Simulation summary

We ran SevenNet-0 (machine-learned potential) on B1 scandium mononitride (+4.5% (001) biaxial strain) (remark: without LO-TO splitting) and found that its highest-frequency Γ mode without LO–TO splitting is 286 cm⁻¹. Experiment gives ScN (Fm-3m) a highest zone-centre phonon of 340.7 cm⁻¹ (film, spectroscopic ellipsometry).
When Si (Ia-3) (-2% biaxial strain in the (001) plane) is calculated with DFT-LDA (remark: without LO-TO splitting), the highest-frequency Γ mode without LO–TO splitting is 502 cm⁻¹. Experimentally, unstrained Si (Fd-3m) has a highest zone-centre phonon of 520 cm⁻¹ (Raman scattering).